Calculated properties

[PBE+D3(BJ)] hexagonal VReS2Te2 in P-6m2: V/N = 18.7 Å3/atom
[r²SCAN] tetragonal ordered Zr0.5Hf0.5O2 in P-4m2: V/N = 11.1 Å3/atom
[GGA-PBE] Co2RuPdSi8 in Pmm2: V/N = 14.2 Å3/atom
[PET-OMat-S (machine-learned potential)] ZrMoN2 in P-6m2: V/N = 10.9 Å3/atom
[GGA-PBEsol] rhombohedral MnAg in R-3m (remark: not the ground state): V/N = 15.5 Å3/atom
[MACE-MPA-0 (machine-learned potential)] rhombohedral strontium metagermanate in R32: V/N = 13.3 Å3/atom [experiment: SrGeO3 (C2/c): volume = 15.91 Å³/atom (293 K, diffraction)]
[PBE+D3(BJ)] MoReS4 in P-6m2, at 0.5 GPa: V/N = 16.8 Å3/atom
[LDA] cubic cadmium thioindate in Fd-3m: V/N = 22.4 Å3/atom [experiment: volume = 22.48 Å³/atom (diffraction)]